First-principles data

When CuS2 (copper disulphide) [Pnnm, no. 58] (element: Cu) is calculated with a learned potential, harmonic, on a structure that the potential relaxed and DFT didn't, the lowest Γ-point optical phonon frequency from a machine-learned potential (negative if imaginary) is 79 1/cm, the ω_max(Γ) (MLIP, no LO-TO splitting) is 538 1/cm, the minimum phonon frequency over cell-doubling q-points with a machine-learned interatomic potential (negative values denote imaginary frequencies) is 63 1/cm, the largest imaginary phonon frequency from a machine-learning potential (given as negative, 0 if none) is 0 1/cm, the maximum phonon frequency (machine-learning potential) is 538 1/cm and the average phonon frequency from a machine-learning interatomic potential is 211 1/cm. Experimentally, CuS2 (Pa-3) has a highest zone-centre phonon of 512 cm⁻¹ (powder, Raman scattering in a diamond anvil cell).